formula & space group & system & functional & remark & result & expt. \\
\hline
CsLiTaNbO$_6$ & R3m & - & DFT (PBEsol) & - & directionally averaged hole effective mass (harmonic mean) 1.645 m_0 & - \\
Sr$_2$TiNbO$_6$ & I4/m & +3% biaxial strain in the (001) plane & DFT (PBE) & - & (001) out-of-plane strain -1.685 % & - \\
HfSSe & P2/m & +3% biaxial strain in the (100) plane, other dimensions held & MACE-MPA-0+D3(BJ) (machine-learned potential) & without LO-TO splitting & maximum zone-center phonon frequency (no LO-TO splitting) 293 cm⁻¹ & - \\
HfCo$_2$ & Fd$\bar{3}$m & -0.5% biaxial strain in the (001) plane & DFT (PBEsol) & - & average volume per atom 13.0 Å^3/atom & unstrained HfCo2 (Fd-3m): volume = 13.68 Å³/atom (diffraction) \\